Calculated properties

Pd5ZnSb [P4/mmm]
functional: PET-OMAD-S (machine-learned potential)
remark: without LO-TO splitting
highest zone-center phonon frequency: 225 cm-1

C2Cl4N3P [Cmcm], at 0.5 gigapascals
functional: rVV10
remark: doubtful
mean electron effective mass: 3.28 m_e

HfTiNbPb [P4mm]
functional: r²SCAN
density of states within about 0.2 eV of the Fermi level: 0.618 states/eV per atom
mean Fermi velocity: 4.038 10⁵ m/s
shear modulus (Hill average): 52.85 GPa
Young's modulus (Hill average): 138.3 GPa
elastic constant C11: 175.4 GPa
elastic constant C12: 107.3 GPa

InGa3AlSb5 [Cm], +1.5% uniaxial strain parallel to [1-100]
functional: GGA-PBEsol
volume: 30.1 Å³/atom

LaAuZnAs2 [P3m1]
functional: LDA
density of states within about 0.2 eV of the Fermi level: 0.071 states/eV per atom

Ba4Zn2Al [R-3m]
functional: r²SCAN
density: 4.256 g/cm³
mean distance to the nearest neighbour: 3.475 Å
lattice constant a: 5.804 Å
lattice constant c: 28.37 Å
mean distance from the Ba site to its first shell of neighbours: 3.737 Å

Co3PtCu4 [P2/m], under biaxial strain of +1.6% in the (001) plane
functional: PET-OMat-S (machine-learned potential)
energy relative to the unstrained cell: 2.549 meV/atom
mean in-plane stress, positive in tension: 2.015 GPa

Li2BaGeSTeSe2 [Cm]
functional: HSEsol
calculated smallest direct gap: 1.888 eV

In2SbSe [R-3m]
functional: PET-OMat-S (machine-learned potential)
remark: without LO-TO splitting
highest zone-center phonon frequency: 113 cm-1

L12 FePt3, under biaxial strain of +0.8% in the (001) plane
functional: SCAN+rVV10
remark: not the ground state
volume: 14.2 Å³/atom
experimental value: unstrained FePt3 (Pm-3m): volume 14.42 Å³/atom (diffraction)

ZrSnPt3Se10 [P3m1], under biaxial strain of -0.8% in the (0001) plane
functional: vdW-DF-C09
density of states within about 0.4 eV of the Fermi level: 0.167 states/eV per atom

Mo6Ru7 [R-3m]
functional: GGA-PBEsol
bulk modulus: 302 GPa